Benchmark for C11H8FNO (P-1)

Volume
- calculated, r2SCAN+rVV10: 9.32 Å³/atom
- measured: 10.22 Å³/atom (293 K, diffraction)